- hexagonal Se₄TaV (space group P6̄m2, hexagonal), -1% isotropic strain within the (0001) plane: DFT (PBE) density of electronic states g(E) within roughly 0.2 eV on either side of the Fermi level 0.540 states/eV per atom, spin polarization P close to the Fermi level -9.69 %, maximum spin magnetic moment on a single atom 1.248 Bohr magnetons
- tetragonal CeCu₂GeSi (space group I4mm, tetragonal), -0.8% isotropic strain within the (100) plane: DFT (PBEsol) strain energy E_s 1.330 meV atom⁻¹, average of the two in-plane principal stresses (tension taken as positive) -1.986 GPa
- orthorhombic O₅SnW (space group Pmc2₁, orthorhombic), -1% axial strain in the [001] direction: DFT (r2SCAN) static dielectric constant 8.2
- AgNbO3 (space group P4/mbm): DFT (PBEsol) V/N 11.9 Å3/atom; vs expt.: AgNbO3 (Pbcm): volume 12.15 Å³/atom (292 K, diffraction)
- cubic BiCdLi (space group F4̄3m, cubic): PET-OMat-S (machine-learned potential) Voigt–Reuss–Hill shear modulus 20.01 GPa, isotropic Young's modulus in the Voigt–Reuss–Hill (VRH) scheme 51.02 GPa, elastic constant C11 58.89 GPa, elastic constant C12 27.27 GPa, elastic constant C44 23.42 GPa, VRH Poisson's ratio 0.275
- SeTeTi, freestanding sheet: DFT (PBE) (remark: doubtful: so small a gap may close between the k-points) calculated band-gap energy 0.04 eV
- cubic cadmium monosulfide (space group F4̄3m, cubic), -1.5% axial strain in the [001] direction: B3LYP calculated band-gap energy 2.34 eV; vs expt.: unstrained CdS (sphalerite, F-43m): band gap 2.42 eV (298 K)
- rhombohedral Li₇O₆Sb (space group R3, rhombohedral), under +2.4% shear between [11̄00] and [112̄0]: RPBE electron band mass 0.67 m_0
- cubic manganese diselenide (space group Fd3̄m, cubic), keeping the MnS₂ lattice: hybrid DFT (HSE06) maximum spin magnetic moment on a single atom 3.434 Bohr magnetons; vs expt.: unstrained MnSe2 (pyrite, Pa-3): ordered moment 5 μB (for Mn)
- orthorhombic Mo₆W (space group Fmmm, orthorhombic), -1% isotropic strain within the (010) plane: DFT (PBEsol) longest W bond length in the first coordination shell 2.721 Å, ε_zz (z normal to the (010) plane) 0.901 %
- hexagonal GaLuO₃ (space group P6₃/mmc, hexagonal), under +1.5% shear between [0001] and [112̄0]: DFT (PBE) electron band mass 0.31 m_0
- rhombohedral SSn₂Te (space group R3̄m, rhombohedral): MACE-MPA-0 (machine-learned potential) V/N 28.8 Å3/atom
- orthorhombic AsBrSn₂ (space group Pmn2₁, orthorhombic), +2% isotropic strain within the (010) plane: DFT (LDA) electron band mass 0.23 m_0
- orthorhombic cuprous tetrachloroaluminate (space group Cmmm, orthorhombic): DFT (PBE) E_form -1.12 eV per atom
- rock salt magnesium selenide, +2.4% isotropic strain within the (111) plane: DFT (PBEsol) (remark: without LO-TO splitting) highest-frequency Γ mode without LO–TO splitting 171 cm⁻¹
- CuAu-ordered AsGa₂Sb: DFT (LDA) elastic constant C44 47.57 GPa, VRH Poisson's ratio 0.248, empirical Vickers hardness estimate 5.750 GPa, isotropic aggregate V_P 4.509 km/s, v_t (polycrystal) 2.610 km/s, elastic-constant Debye temperature T_D 295.1 K
- trigonal CoPd (space group P3m1, trigonal): DFT (PBEsol) mass density 10.80 g/cc, average distance from each atom to its closest neighbor 2.543 Å, lattice parameter a 2.644 Å, cell parameter along the c axis 33.60 Å, average distance from the Pd site to its 12 nearest neighbors 2.646 Å
- Ga3P2As (space group Cc), -3% biaxial strain in the (001) plane, other dimensions held: DFT (PBEsol) calculated direct band gap 1.633 eV
- InAl2P3 (space group P3m1): GW (G0W0@PBE) calculated band-gap energy 1.88 eV
- B2 AuZn, pressure: 4 GPa: DFT (PBEsol) V/N 14.9 Å3/atom; vs expt.: AuZn (Pm-3m) at ambient pressure: volume 15.48 Å³/atom (diffraction)
- CoCuAl2 (space group P4/mmm): DFT (PBEsol) net magnetic moment μ 0.09 μB/atom
- tetragonal lutetium orthoniobate (space group P4̄m2, tetragonal), pressure: 8 GPa: DFT (PBEsol) (remark: doubtful) electron band mass 0.56 m_0
- orthorhombic BiCa₂O₆Ta (space group Pmm2, orthorhombic): rVV10 calculated direct band gap 1.988 eV
- Al3BN4 (space group P3m1), at 4 GPa: DFT (LDA) dilatation ΔV/V -1.661 %
- rhombohedral Pb₃SnTe₄ (space group R3m, rhombohedral): DFT (PBEsol) E_form -0.35 eV per atom
- rhombohedral AlGa₄In₃P₈ (space group R3m, rhombohedral): DFT (LDA) V/N 21.5 Å3/atom
- monoclinic Cd₃Hg₃SeTe₅ (space group Cm, monoclinic): PET-OMat-S (machine-learned potential) (remark: without LO-TO splitting) highest-frequency Γ mode without LO–TO splitting 148 cm⁻¹
- trigonal PbReSe₄ (space group P3m1, trigonal), pressure: 0.5 GPa: DFT (PBE) net magnetic moment μ 0.13 μB/atom
- rhombohedral AlGa₂InO₆ (space group R3, rhombohedral): HSE06@PBE calculated band-gap energy 3.94 eV
- trigonal Re₂S₇SeW₂ (space group P3m1, trigonal): DFT (r2SCAN) density of electronic states g(E) within roughly 0.4 eV on either side of the Fermi level 0.377 states/eV per atom
- InGa4As5 (space group R3m): DFT (PBE) lattice parameter a 4.127 Å, cell parameter along the c axis 50.67 Å, mass density 5.120 g/cc, average distance from each atom to its closest neighbor 2.503 Å
- tetragonal HfN₅Nb₂Ta₂ (space group I4mm, tetragonal), under biaxial strain of +1.5% in the (001) plane, other dimensions fixed: DFT (PBEsol) average distance from each atom to its closest neighbor 2.195 Å, longest N bond length in the first coordination shell 2.366 Å